Computed values

VSnS4 [Cmmm] by PW91 → electronic density of states near the Fermi level (within about 0.2 eV) 0.422 states/eV per atom, spin polarization near the Fermi level 66.08 %, maximum local spin moment 1.403 Bohr magnetons
Zr3Co3GeSi2 [P-6] by AM05 → electronic density of states near the Fermi level (within about 0.2 eV) 0.749 states/eV per atom
Zn8Se2Te3S3 [Pm] by MACE-MPA-0 (machine-learned potential) → ΔHf -0.6 eV/atom
HfSn3O8 [C2/m], +2.4% (001) biaxial strain by PBEsol → calculated minimum direct band gap 1.690 eV
3R-gallium monoselenide, +1.2% (0001) biaxial strain by PET-OMAD-S+D3(BJ) (machine-learned potential) (remark: without LO-TO splitting) → highest Γ-point phonon frequency 302 cm⁻¹ [measured: unstrained GaSe (γ, R3m): highest zone-centre phonon 307.4 cm⁻¹ (single crystal, 298 K, A1 mode, Raman scattering)]
LaAuCoGe2 [I-4m2] by PET-OMat-S (machine-learned potential) → shear modulus (VRH average) 48.86 GPa, Young's modulus E in the Hill approximation 125.7 GPa, elastic modulus C11 158.0 GPa, elastic modulus C12 58.39 GPa, elastic modulus C13 72.40 GPa, elastic modulus C33 159.2 GPa
NbSeTe, sheet, on the lattice of MoSeTe by LDA → electronic density of states near the Fermi level (within about 0.2 eV) 1.536 states/eV per atom
TiWCoAl5 [P4/mmm] by LDA (remark: without LO-TO splitting) → highest Γ-point phonon frequency 398 cm⁻¹
CaTl2Si2 [P4mm] by r2SCAN+D3(BJ) (remark: doubtful) → electronic density of states near the Fermi level (within about 0.2 eV) 0.213 states/eV per atom
ScTaO4 [I41/a], +3.38% shear strain between [110] and [001] by r²SCAN → calculated bandgap 4.3 eV
Ga7AlSb8 [Pmm2] by PBEsol → first-shell Sb bond distance (max.) 2.665 angstrom
cubic strontium titanium trioxide [Pm-3m], under biaxial strain of +1% in the (001) plane, other dimensions fixed by GW (G₀W₀@PBE) → calculated minimum direct band gap 3.501 eV [measured: unstrained SrTiO3 (cubic perovskite, Pm-3m): smallest direct gap 3.75 eV (Γ-Γ)]
Li8WO6 [R-3], -3% (0001) biaxial strain by PBEsol → a-axis lattice constant 5.209 angstrom, cell parameter along the c axis 15.65 angstrom, crystal density 4.544 g/cc, mean nearest-neighbour distance 1.871 angstrom, shortest Li–neighbor distance in the first coordination shell 1.815 angstrom, first-shell Li bond distance (max.) 2.530 angstrom
H2SnMoO6 [R-3] by GW (G₀W₀@PBE) → calculated minimum direct band gap 2.788 eV
Mg5ZnO6 [P2/m], +2.25% shear strain between [001] and [100] by PBE → strain-induced change in total energy 1.433 meV per atom, shear stress τ 2.101 GPa
Cr3AgN [P-4m2] by PBEsol → a-axis lattice constant 3.874 angstrom, cell parameter along the c axis 3.935 angstrom, crystal density 7.815 g/cc, mean nearest-neighbour distance 2.094 angstrom
MgAl [Imma] by PBEsol → crystal density 2.244 g/cc, mean nearest-neighbour distance 2.988 angstrom, a-axis lattice constant 6.008 angstrom, b 8.459 angstrom, cell parameter along the c axis 5.976 angstrom
cubic ZrO2 [Fm-3m] by HSE06 → calculated bandgap 5.0 eV [measured: band gap 5.8 eV (cubic fluorite, indirect)]
ordered In0.125Ga0.875N [P3m1] by PBE0@PBE → calculated minimum direct band gap 2.759 eV
ordered Sn0.5Ge0.5 [R3m], -1.6% (0001) biaxial strain by PBE+D3 → electronic density of states near the Fermi level (within about 0.2 eV) 0.110 states/eV per atom, strain-induced change in total energy 4.307 meV per atom, average in-plane stress (tensile positive) -1.481 GPa
Li4TaBiV2O12 [R3], under biaxial strain of +2.4% in the (0001) plane, other dimensions fixed by r2SCANh → calculated bandgap 2.5 eV
AgPb4O4Cl [P4/n], -1.5% (001) biaxial strain by rev-vdW-DF2 → average volume per atom 21 Å^3/atom [measured: unstrained AgPb4O4Cl (P4/n): volume 21.02 Å³/atom (diffraction)]
K2CuSbCl6 [Fm-3m] by PBEsol → average volume per atom 26 Å^3/atom
ordered Hf0.5Ti0.5N [P-6m2] by r²SCAN (remark: doubtful) → avg. Fermi velocity vF 4.207 10⁵ m/s